Calculated properties

Calculations on AgLaMgSi2 [I-4m2] with HSE06 hybrid DFT yield a volume of 20.4 Å³/atom.
Calculations on GaAsS4 [I-4] with rev-vdW-DF2 yield a volume of 23.4 Å³/atom.
With r2SCAN meta-GGA, we obtain for HfSc2MgN4 [P2/m] (+3% uniaxial strain along [100]) a volume of 11.5 Å³/atom.
Calculations on Sr2GeO4 [I4/mmm] with rigid-ion Morse (force field) yield a volume of 13.1 Å³/atom.
Calculations on Sn2Pb3SeTe4 [I4mm] (+2.4% uniaxial strain along [100]) with HSE06 hybrid DFT yield a volume of 33.2 Å³/atom.
Calculations on TaPt5 [Cmmm] with r2SCAN meta-GGA yield a volume of 15.5 Å³/atom.
Calculations on ZrNbCGe [P-6m2] with r2SCAN+SOC yield a volume of 15.4 Å³/atom.
With PET-OMat-S (machine-learned potential), we obtain for delta-Al3Pd2 [P-3m1] (+1% biaxial strain in the (11-20) plane) a volume of 16.4 Å³/atom.
Calculations on ZrPSe [Immm] with r2SCAN+SOC yield a volume of 19.4 Å³/atom.
Calculations on 4H-Ge [P63/mmc] (+3.6% biaxial strain in the (11-20) plane) with optPBE-vdW yield a volume of 25.4 Å³/atom. As measured, unstrained Ge (Fd-3m) has a volume of 22.63 Å³/atom (diffraction).
Calculations on AuNi4 [R-3m] (at 4 GPa) with HSEsol (remark: doubtful: the cell isn't fully relaxed) yield a volume of 12.1 Å³/atom.
Calculations on BaCsN3O6 [R3] with r2SCAN0+SOC yield a volume of 18.9 Å³/atom.
Calculations on GaAlMn2LaB [P4mm] with SevenNet-0 (machine-learned potential) yield a volume of 15.9 Å³/atom.
Calculations on PtSrSi3 [Fmm2] with DFT (PBEsol) yield a volume of 18.2 Å³/atom.
With r2SCAN meta-GGA, we obtain for Na2BaO2 [P-3m1] a volume of 16.8 Å³/atom.
Calculations on Na2ThSb2 [P-3m1] with DFT (PBEsol) yield a volume of 30.9 Å³/atom.
Calculations on In2GeO [R-3m] with r2SCAN meta-GGA yield a volume of 19.7 Å³/atom.
Calculations on rock-salt SnSe [Fm-3m] (-4.5% uniaxial strain along [111]) with DFT-LDA yield a volume of 25.3 Å³/atom. When unstrained SnSe (Fm-3m) is measured, the volume is 27.27 Å³/atom (diffraction).
Calculations on Nb3WC3 [R3m] with MACE-MPA-0 (machine-learned potential) yield a volume of 12.2 Å³/atom.
Calculations on MoNbCSn [P-3m1] with r2SCAN+SOC yield a volume of 15.3 Å³/atom.
Calculations on BeCdSi2As4 [I-4] (-2.25% uniaxial strain along [001]) with r2SCAN meta-GGA yield a volume of 21.2 Å³/atom.
Calculations on Fe2Ni3 [I4/mmm] with r2SCAN meta-GGA yield a volume of 11.0 Å³/atom.
Calculations on ZrGe2C3 [Imm2] with DFT-LDA yield a volume of 12.9 Å³/atom.
Calculations on B5N2P2As [I-4m2] (at 5 GPa) with GFN1-xTB (tight binding) yield a volume of 9.5 Å³/atom.
Calculations on Ti4W [C2/m] with DFT (PBEsol) yield a volume of 16.2 Å³/atom.
With PET-OMAD-S (machine-learned potential), we obtain for WPt2Cu [P4/mmm] (-1.5% biaxial strain in the (100) plane) a volume of 14.0 Å³/atom.
With DFT (PBEsol), we obtain for Cd2P2O7 [C2/m] a volume of 12.4 Å³/atom. As measured, Cd2P2O7 (P-1) has a volume of 12.12 Å³/atom (292 K, diffraction).
With r2SCAN meta-GGA, we obtain for TiV2SiC4 [P3m1] (+0.75% uniaxial strain along [0001]) a volume of 11.6 Å³/atom.
With PET-OMat-S (machine-learned potential), we obtain for CuGaSeS [Cc] a volume of 20.8 Å³/atom.
Calculations on CmPd2 [Fd-3m] with HSE06 hybrid DFT (remark: not the ground state) yield a volume of 19.2 Å³/atom.
With GFN1-xTB (tight binding), we obtain for NbW7 [P4/mmm] a volume of 16.7 Å³/atom.
With DFT-LDA, we obtain for AgScSe2 [R3m] (+1.5% uniaxial strain along [0001]) a volume of 22.3 Å³/atom.